DFT results

Nb₃Ta₃AsP₅ (Cm)
functional: PBEsol
atomic volume: 15.8 Å3/atom

ordered Mo₀.₅W₀.₅S₂ (Cm)
functional: r2SCAN+rVV10
theoretical bandgap energy: 0.91 eV
experiment: Mo0.5W0.5S2 (alloy, P63/mmc): band gap 1.4 eV (photoluminescence at ambient conditions)

GeSiCSn (P3m1)
functional: r2SCAN+rVV10
density of states within about 0.2 eV of the Fermi energy: 0.042 states/eV per atom

Al₃BiO₆ (R3)
functional: BLYP
directional harmonic mean hole mass ⟨1/mh*⟩⁻¹: 2.027 mₑ

ordered Si₀.₅Ge₀.₅ (R3̄m), +2% biaxial strain in the (0001) plane
functional: SevenNet-l3i5 (machine-learned potential)
total energy per atom referenced to zero strain: 8.616 meV atom⁻¹
mean biaxial stress (tension positive): 3.059 GPa

Sc2GaY2N5 (I4/mmm), +0.5% uniaxial strain along [100]
functional: LAK
theoretical bandgap energy: 0.90 eV

SnSc₂CdO₆ (P6̄m2)
functional: SevenNet-l3i5 (machine-learned potential)
B0: 126 GPa

ordered Na₀.₅Li₀.₅Cl (P4/mmm)
functional: PBE
G_Hill: 16.74 GPa
isotropic Young's modulus in the Voigt–Reuss–Hill (VRH) scheme: 41.65 GPa
c11: 49.18 GPa
c12: 17.10 GPa
c13: 15.19 GPa

Cr3Se4 (C2/m), on the lattice of Cr3Te4
functional: HSE06
net magnetization: 1.43 μB/atom

Rh5PtB6 (R32), +1% biaxial strain in the (0001) plane, other dimensions held
functional: PBEsol
density of states within about 0.4 eV of the Fermi energy: 0.241 states/eV per atom
total energy per atom referenced to zero strain: 4.110 meV atom⁻¹
mean biaxial stress (tension positive): 6.595 GPa

BaSrTi2O6 (P4/mmm), +4.5% shear strain between [110] and [001]
functional: r²SCAN
mean distance to the closest neighbouring atom: 2.096 Å
min. O–1NN distance: 1.915 Å
largest O–ligand distance in the first coordination shell: 2.043 Å

Ti₄TaC₅ (R3̄m), +3% uniaxial strain along [0001]
functional: r²SCAN
atomic volume: 10.6 Å3/atom

Ge₂Sn₉C (P3m1)
functional: PBEsol
density of states within about 0.4 eV of the Fermi energy: 0.206 states/eV per atom

CrMnB₇C (Pm)
functional: MACE-MPA-0 (machine-learned potential)
G_Hill: 190.7 GPa
isotropic Young's modulus in the Voigt–Reuss–Hill (VRH) scheme: 466.6 GPa

CsCl-type AgLi
functional: PBEsol
crystal density: 6.334 g/cm3
mean distance to the closest neighbouring atom: 2.694 Å
lattice constant a: 3.111 Å
mean bond length between the Li site and its 8 nearest neighbours: 2.694 Å
experiment: density 5.99 g/cm³ (CsCl type), a = 3.174 Å (cubic)

CsTlF3 (Fm-3m), +1.6% biaxial strain in the (110) plane, other dimensions held
functional: HSE06@PBE
theoretical bandgap energy: 3.50 eV